PET-OMat-S (machine-learned potential) gives HfZrN2 in P4/mmm a Hill-averaged shear modulus GH of 131.7 GPa, a Hill Young's modulus EH of 335.4 GPa, an elastic stiffness coefficient c11 of 413.2 GPa, an elastic stiffness coefficient c12 of 208.7 GPa, an elastic stiffness coefficient c13 of 118.7 GPa and an elastic stiffness coefficient c33 of 503.5 GPa.

PBE gives 2H-SiC (initialized in the wurtzite phase) a Hill-averaged shear modulus GH of 182.9 GPa, a Hill Young's modulus EH of 427.2 GPa, an elastic stiffness coefficient c11 of 491.5 GPa, an elastic stiffness coefficient c12 of 103.1 GPa and an elastic stiffness coefficient c13 of 52.21 GPa. In the lab, SiC (phase not stated) shows a shear modulus of 179 GPa (298 K). In the lab, SiC (α (mainly 6H), P63mc) shows a Young's modulus of 410 GPa (ceramic, 99.3% dense, sintered with 3700 ppm B, minor graphite).

SevenNet-l3i5 (machine-learned potential) predicts that Ta6BSi2 in P-62m has a Hill-averaged shear modulus GH of 90.96 GPa, a Hill Young's modulus EH of 238.9 GPa, an elastic stiffness coefficient c11 of 333.1 GPa, an elastic stiffness coefficient c12 of 170.2 GPa, an elastic stiffness coefficient c13 of 153.5 GPa and an elastic stiffness coefficient c33 of 301.7 GPa.

SevenNet-l3i5+D3(BJ) (machine-learned potential) predicts that In4TeSe2S in P3m1 has a Hill-averaged shear modulus GH of 10.12 GPa, a Hill Young's modulus EH of 26.47 GPa, an elastic stiffness coefficient c11 of 52.95 GPa, an elastic stiffness coefficient c12 of 26.24 GPa, an elastic stiffness coefficient c13 of 10.52 GPa and an elastic stiffness coefficient c33 of 26.21 GPa.

PET-OMat-S (machine-learned potential) gives FeLiK2H6 in P4/mmm a Hill-averaged shear modulus GH of 27.84 GPa, a Hill Young's modulus EH of 63.36 GPa, an elastic stiffness coefficient c11 of 68.73 GPa, an elastic stiffness coefficient c12 of 8.92 GPa, an elastic stiffness coefficient c13 of 14.84 GPa and an elastic stiffness coefficient c33 of 49.39 GPa.

MACE-MPA-0 (machine-learned potential) predicts that TiHfSe4 in P21/m has a Hill-averaged shear modulus GH of 21.78 GPa, a Hill Young's modulus EH of 56.96 GPa, a Poisson's ratio (Voigt–Reuss–Hill average) of 0.308, a polycrystalline P-wave velocity of 3.415 km s⁻¹, a transverse wave speed cT in a polycrystalline solid of 1.799 km s⁻¹ and a θD from the mean sound velocity of 212.8 K.

SevenNet-0 (machine-learned potential) gives Be3HgS2Se2 in P3m1 a Hill-averaged shear modulus GH of 28.06 GPa, a Hill Young's modulus EH of 72.80 GPa, an elastic stiffness coefficient c11 of 91.99 GPa, an elastic stiffness coefficient c12 of 39.83 GPa, an elastic stiffness coefficient c13 of 36.81 GPa and an elastic stiffness coefficient c33 of 134.2 GPa.

PBE gives GaP a Hill-averaged shear modulus GH of 51.20 GPa, a Hill Young's modulus EH of 125.6 GPa, a ΔE relative to the WZ phase of -9.40 meV/atom, a Poisson's ratio (Voigt–Reuss–Hill average) of 0.227 and an empirical-model Hv of 7.732 GPa. In experiments on it, the shear modulus is 56.5 GPa, the Young's modulus is 140 GPa, the Poisson's ratio is 0.244 (isotropic average of measured elastic constants) and the Knoop hardness is 964 kgf/mm² (zincblende).

GFN1-xTB (tight binding) gives NiSi in F-43m (remark: doubtful: the cell is unstable against strain in DFT) a Hill-averaged shear modulus GH of 2.65 GPa, a Hill Young's modulus EH of 7.89 GPa and a Poisson's ratio (Voigt–Reuss–Hill average) of 0.490. As measured, NiSi (Pnma) has a Young's modulus of 132 GPa (average for polycrystalline thin film).

r2SCAN predicts that Cd3SSe2 in I-4m2 has a Hill-averaged shear modulus GH of 15.93 GPa, a Hill Young's modulus EH of 43.60 GPa, an elastic stiffness coefficient c11 of 82.26 GPa, an elastic stiffness coefficient c12 of 34.50 GPa and an elastic stiffness coefficient c13 of 49.33 GPa.

PET-OMat-S (machine-learned potential) gives NbW5 in Cmmm a Hill-averaged shear modulus GH of 117.7 GPa, a Hill Young's modulus EH of 308.5 GPa, a Poisson's ratio (Voigt–Reuss–Hill average) of 0.311, a polycrystalline P-wave velocity of 5.021 km s⁻¹, a transverse wave speed cT in a polycrystalline solid of 2.630 km s⁻¹ and a θD from the mean sound velocity of 344.3 K.

PET-OMAD-S (machine-learned potential) predicts that Zn2SSe in P-4m2 has a Hill-averaged shear modulus GH of 30.70 GPa, a Hill Young's modulus EH of 80.24 GPa, an elastic stiffness coefficient c11 of 119.9 GPa, an elastic stiffness coefficient c12 of 32.30 GPa, an elastic stiffness coefficient c13 of 56.35 GPa and an elastic stiffness coefficient c33 of 93.40 GPa.